Computed values

r2SCAN predicts that Co2RhNi3Mg6 [Immm, No. 71] (-1% isotropic strain within the (001) plane) has a volume of 13.5 Å^3/atom. HSE06 gives CoNi2Ga3 [P4/mmm, No. 123] (at 8 GPa) a volume of 11.4 Å^3/atom. OFR2 gives NbZn2Al [P4/mmm, No. 123] a volume of 14.8 Å^3/atom. LDA gives V2SSe2Te [P3m1] (remark: doubtful) a volume of 19.0 Å^3/atom. r2SCAN gives Zn4Bi2IBr [I-4, No. 82] a volume of 31.3 Å^3/atom. r2SCAN predicts that BaPdZn2 [R3m, No. 160] has a volume of 24.3 Å^3/atom. HSE06 gives Mg2CdZn2O5 [I-4m2, No. 119] a volume of 12.7 Å^3/atom. SevenNet-0 (machine-learned potential) predicts that Hf5Ni3 [P4/mmm, No. 123] has a volume of 17.6 Å^3/atom. r2SCAN gives Zr2InAs [R3m] a volume of 22.5 Å^3/atom. HSE06 predicts that PtRhCu2 [Cmmm, No. 65] has a volume of 13.3 Å^3/atom. PET-OMAD-S (machine-learned potential) predicts that TiOsTe [F-43m, No. 216] has a volume of 19.1 Å^3/atom. PBEsol predicts that lanthanum(III) selenide [R-3c, No. 167] has a volume of 32.3 Å^3/atom. PBEsol gives Rh5Pd [P4/mmm, No. 123] a volume of 13.7 Å^3/atom. r2SCAN predicts that LaBN2 [R-3m, No. 166] (-1.5% isotropic strain within the (10-10) plane) has a volume of 16.5 Å^3/atom. Experiment gives unstrained LaBN2 (P-1) a volume of 12.64 Å³/atom (diffraction). r2SCAN gives MnAg2AuS4 [I-42m, No. 121] a volume of 21.6 Å^3/atom. HSE06 predicts that iridium [Cmcm, No. 63] has a volume of 14.0 Å^3/atom. In experiments on Ir (Fm-3m), the volume is 14.15 Å³/atom (diffraction). rev-vdW-DF2 predicts that Na3H2At [I4/mmm, No. 139] (-2% isotropic strain within the (001) plane) has a volume of 20.9 Å^3/atom. rigid-ion Morse (force field) gives strontium zinc oxide [R-3m, No. 166] (-1.2% isotropic strain within the (0001) plane) (remark: doubtful: it relaxed to a cell whose proportions differ from the given one's by over 8%) a volume of 19.3 Å^3/atom. Measurements on unstrained SrZnO2 (Pnma) find a volume of 13.90 Å³/atom (diffraction). HSE06 predicts that Zn3CdAl2P2N8 [P1, No. 1] has a volume of 10.8 Å^3/atom. PBEsol+D3(BJ) predicts that AlB2P3 [P3m1, No. 156] has a volume of 14.2 Å^3/atom. PET-OMAD-S (machine-learned potential) gives Ba2AgO2F [R-3m] a volume of 22.2 Å^3/atom. PBEsol predicts that ZrRhPdAu [Pmmm, No. 47] (-0.8% [010] uniaxial strain) has a volume of 15.9 Å^3/atom. PBEsol predicts that epsilon-Ag3Sn [Pmmn, No. 59] (-1.5% [010] uniaxial strain) has a volume of 18.1 Å^3/atom. In the lab, unstrained Ag3Sn (Pmmn) shows a volume of 18.49 Å³/atom (diffraction). r2SCAN+D3(BJ) predicts that Zr3S3SeTe2 [Cm, No. 8] (-1.5% isotropic strain within the (001) plane) has a volume of 25.8 Å^3/atom.